Simulation summary

Q: What does HSE give for sperrylite (platinum diarsenide)?
A: The volume is 17.8 Å³/atom.
In experiments on it, the volume is 17.70 Å³/atom (diffraction).

Task: estimate the optB86b-vdW result for Ca4Al6WO16 (I-43m).
Answer: volume 15.3 Å³/atom
Measurements on it find a volume of 14.85 Å³/atom (diffraction).

Q: What does revTPSS give for calciotantite (CaO11Ta4)?
A: The volume is 13.0 Å³/atom.
As measured, CaO11Ta4 (P6322) has a volume of 12.81 Å³/atom (diffraction).

Q: What does r2SCAN+D3 give for S3SnTl2 (C2/m)?
A: The volume is 27.3 Å³/atom.
In the lab, it shows a volume of 27.15 Å³/atom (diffraction).

Task: estimate the B3LYP result for F12H24N6O12S3Sb4 (P3) (remark: it relaxed far from the starting structure).
Answer: volume 11.4 Å³/atom

Task: estimate the r2SCAN+rVV10 result for triclinic ruthenium tetraphosphide.
Answer: volume 15.5 Å³/atom
Experiment gives RuP4 (P-1) a volume of 15.44 Å³/atom (diffraction).

Task: estimate the optB86b-vdW result for platinum(IV) selenide (PtSe2) (P-3m1).
Answer: volume 20.6 Å³/atom
Experimentally, PtSe2 (P-3m1) has a volume of 20.18 Å³/atom (diffraction).

Task: estimate the DFT-LDA result for rhombohedral titanous fluoride.
Answer: volume 14.2 Å³/atom
Experiment gives TiF3 (R-3c) a volume of 14.53 Å³/atom (diffraction).

Q: What does GGA-PBE give for chalcopyrite magnesium silicon diphosphide?
A: The volume is 21.2 Å³/atom.
As measured, it has a volume of 20.65 Å³/atom (diffraction).

Task: estimate the r2SCANh result for chernovite (yttrium orthoarsenate).
Answer: volume 13.0 Å³/atom
Experiment gives YAsO4 (I41/amd) a volume of 12.40 Å³/atom (diffraction).

Q: What does optB86b-vdW give for Heusler AlNi2Ta?
A: The volume is 13.2 Å³/atom.

Q: What does BEEF-vdW give for alpha-elemental tin?
A: The volume is 37.9 Å³/atom.
Measurements on it find a volume of 34.19 Å³/atom (diffraction).

Task: estimate the PET-OMat (a learned potential that was trained on PBE), at its own relaxed structure and not DFT's result for AlAu2Hf (Fm-3m).
Answer: volume 18.0 Å³/atom

Task: estimate the r²SCAN result for Pd2Al (Pnma).
Answer: volume 14.5 Å³/atom

Task: estimate the AFQMC result for chalcopyrite CdGeAs2 (I-42d) (on the r2SCAN+rVV10 structure) (remark: in a supercell of 8 atoms, carried to the infinite crystal by the RPA).
Answer: volume 24.9 Å³/atom

Task: estimate the revTPSS result for monoclinic copper difluoride.
Answer: volume 11.8 Å³/atom
Measurements on it find a volume of 11.57 Å³/atom (diffraction).

Task: estimate the GGA-PBEsol result for sodium tetrahydridoborate (NaBH4) (P42/nmc).
Answer: volume 8.8 Å³/atom

Task: estimate the r2SCAN-L result for bismuth tetrathiophosphate (BiPS4) (Ibca).
Answer: volume 24.6 Å³/atom
Experimentally, it has a volume of 24.13 Å³/atom (diffraction).

Q: What does vdW-DF2 give for HfAu2 (I4/mmm)?
A: The volume is 20.5 Å³/atom.

Task: estimate the DFT-LDA result for EuGa2Se4 (Fddd).
Answer: volume 24.2 Å³/atom
Experimentally, EuGa2Se4 (Fddd) has a volume of 26.18 Å³/atom (diffraction).

Q: What does r²SCAN give for Sb2O5 (C2/c)?
A: The volume is 11.6 Å³/atom.
In experiments on it, the volume is 11.37 Å³/atom (diffraction).

Task: estimate the BEEF-vdW result for α-SnSe (Pnma).
Answer: volume 30.0 Å³/atom
When SnSe (Fm-3m) is measured, the volume is 27.27 Å³/atom (diffraction).

Q: What does HSE06+D3 give for F6GdK3 (P21/c)?
A: The volume is 18.5 Å³/atom.

Q: What does revPBE give for delafossite CrO2Pd?
A: The volume is 11.6 Å³/atom.

Task: estimate the HSEsol result for CrB-type NiPr.
Answer: volume 21.4 Å³/atom
As measured, it has a volume of 22.06 Å³/atom (diffraction).

Task: estimate the PBE0 result for orthorhombic cesium sulphate.
Answer: volume 20.9 Å³/atom
Experimentally, it has a volume of 20.00 Å³/atom (diffraction).

Task: estimate the r2SCAN+rVV10 result for marcasite-type iron diselenide (Pnnm).
Answer: volume 16.3 Å³/atom
Experimentally, FeSe2 (Pnnm) has a volume of 16.51 Å³/atom (148 K, diffraction).

Task: estimate the rVV10 result for skutterudite cobalt triantimonide.
Answer: volume 24.5 Å³/atom
Experiment gives it a volume of 23.69 Å³/atom (diffraction).

Q: What does PBE+D3 give for AlBeHO5Si (P21/c)?
A: The volume is 8.8 Å³/atom.
Experimentally, AlBeHO5Si (P21/c) has a volume of 8.67 Å³/atom (diffraction).

Q: What does RPBE give for B2 GaNi?
A: The volume is 12.8 Å³/atom.
In experiments on it, the volume is 12.09 Å³/atom (diffraction).

Q: What does BLYP give for Li2SO4·H2O (P21)?
A: The volume is 11.1 Å³/atom.
Experiment gives Li2SO4·H2O (P21) a volume of 10.33 Å³/atom (diffraction).

Task: estimate the r2SCAN+D3 result for chalcopyrite CuSe2Tl.
Answer: volume 25.2 Å³/atom
As measured, it has a volume of 24.81 Å³/atom (diffraction).